DFT results

1. c-Zr3N4 [I-43d], +1% biaxial strain in the (001) plane: hybrid DFT (HSE06) minimum optical phonon frequency ω_min at the Γ point (imaginary modes negative) 125.3 cm⁻¹
2. HfTiMnNi [P4mm], on the lattice of HfTiMnRh: MS-PBEl electronic density of states near the Fermi level (within about 0.2 eV) 0.672 states/eV per atom, Fermi-surface average of v_F 3.511 10⁵ m/s
3. V3MoN4 [P-6m2]: PET-OMAD-S (machine-learned potential) (remark: without LO-TO splitting) ω_max(Γ) 675 cm⁻¹
4. TiVTa2O8 [Imm2]: DFT (PBEsol) cell volume per atom 11.0 Å³/atom
5. SnSiC2 [Cm]: BEEF-vdW cell volume per atom 13.7 Å³/atom
6. Au3Cu [I4/mmm]: PET-OMAD-S (machine-learned potential) cell volume per atom 15.7 Å³/atom; vs experiment: Au3Cu (Pm-3m): volume 17.07 Å³/atom (diffraction)
7. VInAsF6 [P3]: hybrid DFT (HSE06) calculated E_g 3.29 eV
8. Cs2ThIBr5 [Cm]: LC-ωPBE (remark: doubtful: it includes the strain energy of another functional's geometry) mixing energy relative to Cs2ThI6 and Cs2ThBr6 in the P-3m1 structure 2.567 meV per atom
9. Rh3AsP [I2_12_12_1], +2.4% biaxial strain in the (100) plane: r²SCAN+rVV10+SOC cell volume per atom 14.8 Å³/atom
10. TiSi3C4 [Pmm2]: SevenNet-l3i5 (machine-learned potential) Hill-averaged shear modulus G_H 84.93 GPa, Hill-averaged Young's modulus 220.6 GPa, VRH Poisson's ratio 0.298, polycrystalline longitudinal elastic wave velocity v_l 9.315 km s⁻¹, shear sound speed (polycrystalline) 4.993 km s⁻¹, Debye temperature (elastic) 747.0 K
11. CaSnN2 [I-42d]: SOGGA m_h* (harmonic average over directions) 0.593 m0
12. NbMo3CN3 [P3m1]: DFT (PBEsol) bulk modulus B 367 GPa
13. HfS2 [Pnma]: optB88-vdW calculated E_g 0.79 eV; vs experiment: HfS2 (1T octahedral layered, P-3m1): band gap 1.96 eV
14. potassium niobate [P4mm]: AM05 calculated lowest direct band-gap energy E_dir 2.447 eV
15. strontium oxide [P6_3/mmc]: DFT (PBEsol) Γ-point frequency of the computational cell's topmost phonon branch 470.2 cm⁻¹
16. Sc2O [P4/nmm]: TM electronic density of states near the Fermi level (within about 0.2 eV) 0.727 states/eV per atom
17. CsNa2RhCl6 [R-3], at 8 GPa: DFT (PBEsol) low-frequency dielectric constant 5.6
18. TiRhAs [F-43m], +2% uniaxial strain along [111]: GW (G0W0 from HSE06) calculated lowest direct band-gap energy E_dir 2.099 eV
19. Si5C3 [I-42m]: PBEsol on HSE06 bands+SOC (remark: doubtful: the k-mesh, or the interpolation on it, may be too coarse) isotropically averaged electron mobility μ_e at 300 K 2725 cm²/Vs, μ_e in the basal plane at 300 K 3314 cm²/Vs, electron mobility parallel to c at 300 K 1546 cm²/Vs, μ_p at 300 K (isotropic average) 233.6 cm²/Vs, hole drift mobility μ_p (⊥ c, T = 300 K) 259.4 cm²/Vs, hole mobility along the c axis at 300 K 182.0 cm²/Vs
20. CdZn3S2Se2 [Pm]: Stillinger-Weber (force field) (remark: without LO-TO splitting) ω_max(Γ) 440 cm⁻¹
21. TaRh2Al [I4/mmm]: DFT (PBEsol) orientationally averaged ρλ figure of merit 18.08 10⁻¹⁶ Ω m², in-plane ρλ product 23.13 10⁻¹⁶ Ω m², ρλ product along [001] 12.58 10⁻¹⁶ Ω m², VRH Poisson's ratio 0.346, polycrystalline longitudinal elastic wave velocity v_l 5.439 km s⁻¹, shear sound speed (polycrystalline) 2.640 km s⁻¹
22. InB2AsSb2 [P3m1]: BEEF-vdW cell volume per atom 22.3 Å³/atom
23. Mg3ZnO4 [I-42m]: B3PW91 calculated E_g 4.78 eV
24. CdZn3S3Se [R3m], +4.5% shear strain between [0001] and [11-20]: hybrid DFT (HSE06) average nearest-neighbour interatomic distance 2.386 Å, shortest Se–neighbor distance in the first coordination shell 2.439 Å, first-shell Se bond distance (max.) 2.470 Å